{"compound": "AsB5P2Sb2", "space_group": "P1", "system": "P1 order with 67% unlike pairs", "method": "hybrid DFT (HSE06)", "V/N [A^3/atom]": 14.2}
{"compound": "A15 AuV3", "system": "+1.5% biaxial strain in the (111) plane", "method": "MS-PBEl", "V/N [A^3/atom]": 14.3, "measured": "unstrained AuV3 (Pm-3m): volume = 15.57 Å³/atom (diffraction)"}
{"compound": "TaPt3", "space_group": "Pm-3m", "system": "-2% biaxial strain in the (110) plane", "method": "DFT (r2SCAN)", "V/N [A^3/atom]": 15.6, "measured": "unstrained TaPt3 (Pmmn): volume = 15.39 Å³/atom (diffraction)"}
{"compound": "AsBIn2P2", "space_group": "Cm", "method": "DFT (PBEsol)", "V/N [A^3/atom]": 20.7}